crystal & space group & system & lab value & method & remark & V/N [Å³ per atom] \\
\hline
LiBiO2 & P4mm & - & LiBiO2 (Ibam): volume = 14.51 Å³/atom (diffraction) & rev-vdW-DF2 & - & 14 \\
O3-lithium cobalt dioxide & - & - & volume = 8.06 Å³/atom (diffraction) & r²SCAN & - & 8 \\
defect chalcopyrite zinc gallium sulfide & No. 82 & (001) in-plane biaxial strain of -1% & - & PBEsol & - & 20 \\
Ge₃N₂P₂ & No. 6 & (001) in-plane biaxial strain of +1% & - & PBE & - & 17 \\
LiMn & No. 221 & - & - & MACE-MPA-0 (machine-learned potential) & not the ground state & 15 \\
Al₂NiRu & No. 139 & - & - & TPSS & - & 13 \\
MoCr₂O₉ & No. 123 & - & - & PBEsol & - & 12 \\
hcp Ni & P63/mmc & -1.6% uniaxial strain along [1-100] & unstrained Ni (Fm-3m): volume = 10.94 Å³/atom (diffraction) & LDA & - & 10 \\
Pb3TiZr2O9 & Cmmm & at 6 GPa & - & PBEsol & - & 13 \\
W₂LiO₄ & No. 227 & P = 3 GPa & - & PET-OMAD-S (machine-learned potential) & - & 10 \\
NiPdS₂ & No. 25 & - & - & PBEsol & - & 17 \\
thallium lead triiodide & No. 221 & P = 2 GPa & TlPbI3 (Cmcm) at ambient pressure: volume = 40.81 Å³/atom (diffraction) & MS2 & - & 44 \\